DFT-PBE predicts that trigonal ordered Sc0.5Ga0.5N [P3m1, No. 156] has a hole effective mass (harmonic mean over directions) of 2.371 m_0.
DFT-PBE gives orthorhombic GaAuAsCl [I212121, No. 24] a cell volume per atom of 28 Å3/atom.
rSCAN gives orthorhombic Ni2FeMn [Pmmm, No. 47] a net spin moment of 2.1 μ_B/atom.
DFT-PBE gives rhombohedral NiCO3 [R-3c, No. 167] a cell volume per atom of 9 Å3/atom. In the lab, it shows a volume of 9.05 Å³/atom (diffraction).
DFT-PBEsol gives tetragonal Zn2Na2CSe [P4mm, No. 99] ([001] axis strained uniaxially by -2.4%) a hole effective mass (harmonic mean over directions) of 0.797 m_0, an E_strain of 1.715 meV per atom and a σ_uniaxial (tensile > 0) of -0.949 GPa.
DFT-PBE gives RuNi [Pm-3m] a cell volume per atom of 12 Å3/atom.
DFT-PBEsol predicts that orthorhombic AlCuIr [Fmmm, No. 69] (at the lattice parameters of CoCuAl) has a mean nearest-neighbour distance of 2.382 Å and an average Ir-site bond length (first coordination sphere) of 2.451 Å.
DFT-HSE06 gives tetragonal GeSn4S2Te3 [I4mm, No. 107] (P = 1 GPa) a calculated bandgap energy of 0.2 eV.
DFT-PBE predicts that TaRu2Al [P4/mmm] has a cell volume per atom of 15 Å3/atom.
rSCAN predicts that Ba3HfTi2O9 [Amm2] (+2% uniaxial strain along [001], other dimensions held) has an electron effective mass of 1.01 m_0.
vdW-DF-cx predicts that NbVN2 [P-6m2] has a DOS near E_F (about ±0.4 eV) of 0.325 states/eV per atom.
PET-OMAD-S (machine-learned potential) gives triclinic Si2As3PO14 [P1, No. 1] ((001) plane strained biaxially by +1%) an E_strain of 1.858 meV per atom and a ⟨σ_∥⟩ (tension positive) of 2.815 GPa.
PW91 predicts that monoclinic ZnBeSTe [Cm, No. 8] ((001) plane strained biaxially by +1.6%) has a calculated bandgap energy of 1.8 eV.
DFT-PBEsol predicts that trigonal Sn4InAu3 [P-3m1, No. 164] has a cell parameter a of 4.376 Å, a lattice parameter c of 23.28 Å, a volumetric mass density of 10.15 g/cc, a mean nearest-neighbour distance of 2.835 Å, a shortest Sn nearest-neighbour distance of 2.791 Å and a first-shell Sn bond distance (max.) of 3.511 Å.
PET-MAD-S 1.6 (machine-learned potential) predicts that monoclinic MoTaHfC3 [C2/c, No. 15] (+2% [010] uniaxial strain, lateral dimensions fixed) has an E_strain of 6.147 meV per atom and a σ_uniaxial (tensile > 0) of 8.652 GPa.
rev-vdW-DF2 predicts that orthorhombic ordered Mo0.75W0.25Te2 [Imm2, No. 44] has a heat of formation of -0.2 eV atom⁻¹.